Simulation summary

| Crystal | Symmetry | Case | Method | Result | measured |
|---|---|---|---|---|---|
| monoclinic Ga2Mg4AsPN8 | Pm, No. 6 | - | r²SCAN | calculated band gap 2.82 eV | - |
| hexagonal CuAl | P6/mmm, No. 191 | -1.2% uniaxial strain parallel to [1-100] | GGA-PBEsol | volume 14.7 Å³ per atom | unstrained CuAl (C2/m): volume = 14.03 Å³/atom (diffraction) |